First-principles data

Q: What does PBE+D3(BJ) give for selenium monosulfide (SeS) [C2] (100% unlike-species pairs, C2 ordering)?
A: The formation enthalpy is -0.01 eV atom⁻¹.

Q: What does PBE+D3(BJ) give for MoS2Se2Ti [Pm]?
A: The formation enthalpy is -0.91 eV atom⁻¹.

Task: estimate the DFT (LDA) result for SnAs2P2I2 [R3m].
Answer: formation enthalpy 0.03 eV atom⁻¹

Task: estimate the DFT (PBE) result for Al2LaO6Y [Fm-3m] (remark: doubtful: it includes the strain energy of another functional's geometry).
Answer: formation enthalpy -3.19 eV atom⁻¹

Task: estimate the DFT (PBEsol) result for NbO8Ru2Ti [Cmmm] (remark: doubtful).
Answer: formation enthalpy -1.97 eV atom⁻¹

Q: What does PET-OMat-S (machine-learned potential) give for Pd12SbSn3 [Pmm2]?
A: The formation enthalpy is -0.47 eV atom⁻¹.

Q: What does DFT (PBEsol) give for INPt2 [P-4m2]?
A: The formation enthalpy is 0.58 eV atom⁻¹.

Task: estimate the DFT (PBEsol) result for BrCuILi [P3m1].
Answer: formation enthalpy -0.94 eV atom⁻¹

Q: What does DFT (PBE) give for S3Sb2Sc2Te3 [Cm] (remark: doubtful: it includes the strain energy of another functional's geometry)?
A: The formation enthalpy is -0.77 eV atom⁻¹.

Task: estimate the DFT (PBE) result for Ba2ScTaO6 [P4/mmm] (remark: doubtful: it includes the strain energy of another functional's geometry).
Answer: formation enthalpy -3.09 eV atom⁻¹

Q: What does PET-OMAD-S (machine-learned potential) give for Pt4Zn3Ga3 [P2/m]?
A: The formation enthalpy is -0.53 eV atom⁻¹.

Task: estimate the PET-OMat-S (machine-learned potential) result for D023 ZrAl3 [I4/mmm].
Answer: formation enthalpy -0.47 eV atom⁻¹
In the lab, it shows a formation enthalpy of -206 kJ/mol (at 298 K, by solution calorimetry).